Computed values

formula & symmetry & system & method & remark & result & lab value \\
\hline
K2NiF4-type Ba$_{2}$ZrO$_{4}$ & - & - & RPA on RPBE's orbitals, for r²SCAN's lowest face & - & surface energy γ (RPA) 0.67 J/m^2 & - \\
Th$_{4}$AlGe & I422 & - & r²SCAN & - & calculated E$_{g}$ 0.00 eV & - \\
Ti$_{3}$S & Cmcm & - & r²SCAN & - & calculated density 4.86 g/cm3; E$_{compound}$ − E$_{competing}$ phases -12 meV atom⁻¹; E$_{coh}$ 5.15 eV atom⁻¹; DOS(E$_{F}$) 0.64 per eV per atom & - \\
RuPt$_{15}$B$_{16}$ & Cm & - & r²SCAN & - & average volume per atom 11.6 Å³ per atom & - \\
ordered Sr$_{0.5}$Ca$_{0.5}$O & P4/mmm & - & HSE & - & calculated minimum direct band gap 4.94 eV & - \\
Y$_{3}$Ag & Pnma & - & r²SCAN & - & shear modulus G 23 GPa; Young's modulus 58 GPa & - \\
CdS (cadmium monosulfide) & P6$_{3}$mc & (11-20)-oriented surface & r²SCAN+rVV10 & - & specific surface energy 0.58 J/m^2 & - \\
rock-salt strontium polonide & - & - & r²SCAN & - & average volume per atom 40.3 Å³ per atom & volume = 39.23 Å³/atom (diffraction) \\
PrMg3Ni & Cmmm & - & r²SCAN & 4f levels left out & calculated E$_{g}$ 0.00 eV & - \\
YPd$_{4}$Au$_{7}$ & P-1 & - & r²SCAN & - & average volume per atom 17.2 Å³ per atom & - \\
Y$_{4}$Sb$_{3}$Se & R-3m & - & r²SCAN & - & average volume per atom 28.4 Å³ per atom & - \\
Hg$_{2}$CdSeS$_{2}$ & I-4m2 & - & derived from HSE06, and from the study of doping limits (r²SCAN+rVV10, against HSE06's band edges) & - & Fermi energy range ΔE$_{F}$ between the two doping limits 1.35 eV & - \\
SiTe (silicon monotelluride) & R3m & - & r²SCAN+rVV10 & - & shear modulus G 39 GPa; Young's modulus 88 GPa & - \\
ScNi2Ge & Fm-3m & - & r²SCAN & - & formation energy from the elements -0.54 eV atom⁻¹ & - \\
Zr$_{6}$Cu$_{16}$Al$_{7}$ & Fm-3m & - & r²SCAN & - & average energy of a set of vacancies 1.84 eV & - \\
La$_{4}$PdSi$_{3}$ & Pmm2 & - & r²SCAN & the magnetic order is undecided & magnetic moment 0.01 μB/atom & - \\